Calculated properties

Task: estimate the DFT-PBEsol result for O_N in Ta2ZrN [P4/nmm, no. 129] (1 in 8).
Answer: density of states within about 0.4 eV of the Fermi energy 0.704 states/eV per atom

Q: What does DFT-r2SCAN give for the AlIn2PAs2(10-10) surface [P-3m1, no. 164] (13.4 Å film)?
A: The density of states within about 0.2 eV of the Fermi energy is 0.227 states/eV per atom.

Q: What does DFT (LDA) give for Hg_Na in Li3NaCs2As2 [Pm, no. 6] (1 in 4) (remark: doubtful)?
A: The total spin magnetic moment of the cell is 0.000 μ_B and the highest spin magnetic moment among all atomic sites is 0.000 μ_B.

Task: estimate the PBEsol+DMFT result for CoPd3 [R-3m].
Answer: calculated VBM–CBM gap 0.0 eV

Task: estimate the TM result for L12 Co3Ti [Pm-3m, no. 221].
Answer: density of states within about 0.4 eV of the Fermi energy 0.970 states/eV per atom, spin polarization near EF -68.68 % and highest spin magnetic moment among all atomic sites 1.113 μ_B

Task: estimate the DFT-r2SCAN result for P_Te (site 2 of 3) in Pd3PtTe8 [C2/m, no. 12] (1 in 24).
Answer: cell length a 10.52 Å, unit-cell parameter b 8.098 Å, c 8.760 Å, mean distance between the dopant and its 3 nearest neighbours 2.431 Å and change in cell volume per atom -1.065 %

Q: What does DFT-r2SCAN give for Au_Rh in Ga5RhSc [P4/mmm, no. 123] (1 in 4)?
A: The cell length a is 4.244 Å, the c is 6.630 Å, the mean distance between the dopant and its 8 nearest neighbours is 2.600 Å and the change in cell volume per atom is 1.629 %.

Q: What does WC give for the BeK4P2(11-20) surface [R-3m, no. 166] (8.3 Å film)?
A: The conduction band minimum below the vacuum level is 2.6 eV.

Q: What does DFT (LDA) give for the dicopper trioxide(110) surface [Fdd2, no. 43] (14.9 Å film)?
A: The VBM depth below vacuum is 7.4 eV.

Task: estimate the DFT-r2SCAN result for neutral Pt_i in SnAlPt5 [P4/mmm, no. 123] (28-atom cell).
Answer: maximum change in position of a host atom 2.608 Å

Task: estimate the DFT (LDA) result for GaZn4Y [Cmmm, no. 65].
Answer: density of states within about 0.4 eV of the Fermi energy 0.298 states/eV per atom

Task: estimate the MS-PBEl result for Ag_Cu (site 1 of 2) in Cu3SbSe4 [I-42m, no. 121] (1 in 12) (remark: doubtful: it includes the strain energy of another functional's geometry).
Answer: substitution energy 0.2 eV

Q: What does DFT-HSE06 give for Pd6BiO8 [Fm-3m]?
A: The density of states within about 0.4 eV of the Fermi energy is 0.171 states/eV per atom.

Q: What does DFT (LDA) give for the Pb5S2Se3(010) surface [Immm, no. 71] (12.1 Å film)?
A: The VBM depth below vacuum is 4.7 eV.

Q: What does MACE-MPA-0+D3(BJ) (machine-learned potential) give for the Al2NP(010) surface [Cm, no. 8] (3.5 Å film)?
A: The surface energy is 1.1 J/m2.

Q: What does HISS give for a thin (100)-oriented layer of AlInSrTe4 (about 12 Å thick (on the ordered crystal's own axes), with S for the outermost Te)?
A: The calculated smallest direct gap is 2.449 eV.

Task: estimate the mBEEF result for Al_Cr (12-fold site) in chromium metal [Pm-3n, no. 223] (1 in 32).
Answer: substitution energy 0.0 eV

Task: estimate the DFT-r2SCAN result for Cu substituting for Zn in ZnV2O4 [I41/amd] (1 in 4) (remark: not the ground state).
Answer: substitution energy 1.5 eV

Q: What does PET-OMat-S (machine-learned potential) give for the (0001) surface of Mn3C2 [R-3c] (6.6 Å film)?
A: The surface energy is 2.4 J/m2.

When Co (hcp, P63/mmc) is measured, the work function is 5.1 eV ((0001) face, 300 K, photoemission).
Task: estimate the HISS result for the cobalt metal(0001) surface [P6/mmm, no. 191] (10.4 Å film) (remark: doubtful: the cells may be in different spin or electronic states, so their differences needn't come from the stated change).
Answer: E_vac − EF 4.3 eV

Q: What does mBEEF give for the IrTi2(100) surface [I4/mmm, no. 139] (4.6 Å film)?
A: The density of states within about 0.2 eV of the Fermi energy is 1.372 states/eV per atom.

Q: What does LDA (VWN) give for PtSnS3Te [P3m1, no. 156]?
A: The density of states within about 0.4 eV of the Fermi energy is 0.372 states/eV per atom.

Q: What does DFT-r2SCAN give for the HgCu2SiS2Se2(110) surface [Fmm2, no. 42] (11.1 Å film)?
A: The surface energy is 0.5 J/m2.

Task: estimate the N12-SX result for SrSiAs2 [I-42d, no. 122].
Answer: calculated smallest direct gap 1.691 eV and hole eff. mass (directional harmonic avg.) 0.289 m0

Task: estimate the DFT-HSE06 result for Ag_Ni in Ga2NiBa [Cmcm, no. 63] (1 in 8).
Answer: density of states within about 0.4 eV of the Fermi energy 0.428 states/eV per atom

Task: estimate the WC result for the Al2Ni3Co2(001) surface [C2/m, no. 12] (11.2 Å film).
Answer: density of states within about 0.2 eV of the Fermi energy 1.135 states/eV per atom, spin polarization near EF -54.20 % and highest spin magnetic moment among all atomic sites 1.673 μ_B

Task: estimate the DFT-HSE06 result for Cu_Zn in Zn2SrP2 [I4/mmm, no. 139] (1 in 10) (remark: doubtful: it includes the strain energy of another functional's geometry).
Answer: substitution energy 0.7 eV

Task: estimate the SOGGA result for CuRu2Ti3 [P4/mmm, no. 123].
Answer: density of states within about 0.4 eV of the Fermi energy 0.673 states/eV per atom

Task: estimate the SevenNet-0 (machine-learned potential) result for Ir12FeMn3 [Im-3m, no. 229].
Answer: Debye temperature from elastic constants 271.2 K

Q: What does rev-vdW-DF2 give for the Pd2Ca2Ge(100) surface [C2/c, no. 15] (9.4 Å film) (remark: doubtful: it includes the strain energy of another functional's geometry)?
A: The surface energy is 1.0 J/m2.

Task: estimate the DFT (LDA) result for the PtTe5(100) surface [P2/m, no. 10] (15.3 Å film) (remark: doubtful).
Answer: density of states within about 0.2 eV of the Fermi energy 0.526 states/eV per atom

Task: estimate the DFT-HSE06 result for NpLiNa3O5 [Cm, no. 8].
Answer: highest spin magnetic moment among all atomic sites 1.230 μ_B